| Compound | Symmetry | System | Method | Remark | Result | experimental value |
|---|---|---|---|---|---|---|
| (010)-oriented ordered Ge$_{0.25}$Si$_{0.75}$ surface | No. 26 | 13.4 Å slab, dangling bonds saturated with H | PBEsol | - | computed band gap 0.58 eV | - |
| cinnabar (HgS) | No. 154 | (10$\bar{1}$0) slab, 11.9 Å slab | optB86b-vdW | doubtful: it includes the strain energy of another functional's geometry | surface energy 0.57 J/m2 | - |
| N$_3$NbTaTi | No. 25 | neutral Ta monovacancy, periodic cell with 24 atoms | PBEsol | - | density of states within about 0.4 eV of the Fermi level 0.344 states/eV per atom | - |
| Bi | - | (0001) film, about 8 Å thick | PBEsol | doubtful | work function 4.22 eV | - |
| Mn$_3$Pt | No. 194 | - | PBEsol | doubtful: it includes the strain energy of another functional's geometry | energy of formation -0.23 eV/atom | - |
| Y2SiGeO7 | Cm | - | PBEsol | - | hole mass (harmonic mean over directions) 2.864 m_e; energy of mixing from Y2Si2O7 and Y2Ge2O7 in the C2/m structure 5.475 meV/atom | - |
| BN | No. 119 | Si-on-B substitution, 6.25% Si-doped, under -2% (001) epitaxial strain | PBE | - | computed widest gap near the Fermi level 3.692 eV; computed gap between filled and empty levels 0.000 eV | undoped BN (h-BN, P63/mmc): band gap 5.9 eV (approximate) |
| (110)-oriented O$_4$SiZr surface | No. 141 | 9.4 Å slab | PBE | - | computed band gap 4.30 eV | bulk O4SiZr (I41/amd): band gap 7.1 eV (estimate from synchrotron-excited luminescence spectra) |
| (11$\bar{2}$0)-oriented BrKO$_3$ surface | No. 160 | 5.9 Å slab | PBE+D4 | - | surface energy 0.23 J/m2 | - |
| (100)-oriented ordered W$_{0.25}$Mo$_{0.75}$ surface | No. 12 | 13.3 Å slab | rev-vdW-DF2 | doubtful | density of states within about 0.2 eV of the Fermi level 0.743 states/eV per atom | - |
| (11$\bar{2}$0)-oriented ordered Ga$_{0.5}$Al$_{0.5}$P surface | No. 156 | 5.8 Å slab | PBEsol | - | electron affinity 4.55 eV | - |
| ordered Hf$_{0.5}$Zr$_{0.5}$BrCl$_3$ | No. 1 | - | PET-OMAD-S+D3(BJ) (machine-learned potential) | - | shear modulus (Hill average) 7.89 GPa; Young's modulus (Hill average) 19.89 GPa; highest zone-centre vibration of the computed cell 392.4 cm⁻¹; energy of mixing from HfZrCl8 and HfZrBr8 in the P2 structure 1.021 meV/atom | - |
| quartz (O$_2$Si) | No. 154 | (0001) slab, 10.9 Å slab | HSE06@PBE | - | ionization energy 9.75 eV | O2Si (amorphous): ionisation energy 9.4 eV |
| Ga3TeSe2 | Cm | - | PBE0@PBE | - | computed smallest direct gap 1.814 eV | - |
| Ga$_3$In$_3$S$_2$Se$_4$ | No. 8 | - | PBE+D3(BJ) | - | energy of formation -0.53 eV/atom | - |
| rhombohedral Sb2Se3 | R-3m | sheet, 3 layers | HSE06 | - | computed band gap 0.34 eV | bulk Sb2Se3 (orthorhombic, Pnma): band gap 1.2 eV (0 K, approximate) |